CaMgSi [Pnma] by HSE06 hybrid DFT → calculated smallest direct gap 0.33 eV; vs experimental value: band gap = 0.26 eV (photoemission)
Li<sub>3</sub>ThC<sub>3</sub>N<sub>9</sub> [R-3m] by HSE06 hybrid DFT → calculated smallest direct gap 4.94 eV
Tl<sub>4</sub>TbNa<sub>3</sub> [Im-3m] by r2SCAN meta-GGA → volume per atom 26 Å3/atom
Cs3BAs2 [Immm] by r²SCAN+rVV10 → density 3.98 g/cm3, formation energy ΔE<sub>cp</sub> relative to the most competing phases 20 meV atom⁻¹, cohesive energy 2.99 eV atom⁻¹; vs experimental value: Cs3BAs2 (phase not stated): density = 3.929 g/cm³ (monoclinic, calculated from X-ray cell)